Calculated properties

crystal & symmetry & case & theory & volume [Å³/atom] & experimental value \\
\hline
L12 ScAl$_{3}$ & - & under 12 GPa & PBE & 16 & - \\
BaAu$_{2}$Se$_{2}$ & No. 139 & - & PBE+D3 & 24 & - \\
Al2GaAs3 & I-4m2 & - & GFN1-xTB (tight binding) & 22 & - \\
rock-salt ZrN & - & - & PBE & 12 & volume = 11.99 Å³/atom (diffraction) \\
4H-Cu & P63/mmc & - & EAM (force field) & 12 & Cu (Fm-3m): volume = 11.81 Å³/atom (diffraction) \\
ordered K$_{0.5}$Li$_{0.5}$HS & No. 115 & - & PET-OMAD-S (machine-learned potential) & 19 & - \\
GaGeSbSe4 & I-4m2 & at 1.5 GPa & CHGNet 0.3.0 (machine-learned potential) & 24 & - \\
TiSiO4 & I41md & - & rigid-ion Morse (force field) & 9 & - \\
brookite (TiO$_{2}$) & - & biaxially strained by +0.8% in the (010) plane & GFN1-xTB (tight binding) & 10 & unstrained TiO2 (Pbca): volume = 10.72 Å³/atom (diffraction) \\
PbCa$_{2}$F$_{6}$ & No. 164 & - & PBE & 15 & - \\
FeAlO$_{3}$ & No. 155 & - & r2SCAN & 9 & FeAlO3 (Pna21): volume = 9.82 Å³/atom (30 K, diffraction) \\
Sn2ZrTiO6 & Pmm2 & - & PBE & 14 & - \\